Ge$_{7}$C (P-43m, no. 215) by PET-OMat-S (machine-learned potential) => longitudinal sound speed in the polycrystalline material 4.930 km s⁻¹, aggregate shear-wave velocity V$_{S}$ 2.869 km s⁻¹, Debye temperature from elastic wave velocities 346.2 K
SnGe$_{2}$ (P3m1, no. 156) by r²SCAN => mean density of states in a window of roughly ±0.2 eV centred on E$_{F}$ 0.036 states/eV per atom
beta-manganese monoboride, (001) surface plane, 8.2 Å thick layer by PBE => surface energy σ 3.3 J/m2
PtHfSe$_{4}$ (C2/m, no. 12), 2D sheet, layer number N = 1 by LDA (remark: doubtful: it includes the strain energy of another functional's geometry) => E$_{form}$ -0.8 eV atom⁻¹
CuScOTe (Pmm2, no. 25), substitutional calcium impurity at the scandium site (CaSc), 12.5% Ca doping by PBEsol => calculated energy gap between occupied and unoccupied states 0.000 eV
rock-salt ScN (Fm-3m), (001) surface, 6.7 Å film by PBEsol (remark: doubtful: the gap is so narrow that the bands may be crossed or inverted) => calculated bandgap 0.0 eV [experiment: bulk ScN (Fm-3m): band gap 0.9 eV]
Sr$_{2}$CuO$_{3}$ (distrontium cuprate) (Immm, no. 71), neutral missing strontium atom (VSr), 30-atom host supercell by PBE => average outward movement of the atoms coordinating the defect site 0.181 Å, max. displacement of host atoms 0.206 Å
Nb$_{3}$Ta$_{3}$CN$_{5}$ (P4mm, no. 99), substitutional selenium impurity at the nitrogen site (SeN) (site 4 of 5), 20% Se doping by PBE+SOC => mean density of states in a window of roughly ±0.4 eV centred on E$_{F}$ 0.417 states/eV per atom
ordered In$_{0.5}$Ga$_{1.5}$O$_{3}$ (Cm, no. 8), neutral missing oxygen atom (VO) (site 5 of 6), 30-atom host supercell by HSE06@PBE => calculated largest energy gap near the Fermi level 2.199 eV, calculated energy gap between occupied and unoccupied states 2.199 eV [experiment: In0.5Ga1.5O3 (alloy, monoclinic beta-Ga2O3 type (dominant), C2/m): band gap 4.55 eV (film)]
PbSi$_{2}$Ge$_{3}$ (Cm, no. 8) by PBEsol => E$_{form}$ 0.2 eV atom⁻¹
Ti3O2 (R-3c), (10-11) surface, 4.2 Å film by PBEsol => surface energy σ 1.9 J/m2
Zn2AsBr, 2D sheet by PBE (remark: doubtful) => ionization potential 4.2 eV